Simulation summary

Within MACE-MPA-0 (machine-learned potential), tetragonal Sr2ScBiO6 (I4/m) (remark: without LO-TO splitting) is found to have a highest-frequency Γ mode without LO–TO splitting of 689 cm^-1.
Within hybrid DFT (HSE06), orthorhombic MoCo2 (Cmcm) (remark: without LO-TO splitting) is found to have a highest-frequency Γ mode without LO–TO splitting of 296 cm^-1.
trigonal Sc6O (P-31m) (-4.5% uniaxial strain parallel to [0001]) was studied in hybrid DFT (HSE06) (remark: without LO-TO splitting), where its highest-frequency Γ mode without LO–TO splitting equals 359 cm^-1.
monoclinic PbNb2O6 (C2/m) (+3% (001) biaxial strain) was studied in DFT-PBEsol (remark: without LO-TO splitting), where its highest-frequency Γ mode without LO–TO splitting equals 816 cm^-1.
Within DFT-PBEsol, tetragonal Ru3NiSi2 (P-4m2) (remark: without LO-TO splitting) is found to have a highest-frequency Γ mode without LO–TO splitting of 426 cm^-1.
MgV2O6 (C2/m) was studied in DFT-PBEsol (remark: without LO-TO splitting), where its highest-frequency Γ mode without LO–TO splitting equals 1002 cm^-1. In the lab, it shows a highest zone-centre phonon of 925 cm⁻¹ (powder, Raman).
monoclinic MgNb2O6 (C2/m) (in the unit cell of MgV2O6) was studied in MACE-MPA-0 (machine-learned potential) (remark: without LO-TO splitting), where its highest-frequency Γ mode without LO–TO splitting equals 910 cm^-1. Experiment gives MgNb2O6 (Pbcn) a highest zone-centre phonon of 906.8 cm⁻¹ (powder, doped, Raman).
Within DFT-PBEsol, monoclinic Sr4As2ClBr (P2/m) (+1% (100) biaxial strain) (remark: without LO-TO splitting) is found to have a highest-frequency Γ mode without LO–TO splitting of 172 cm^-1.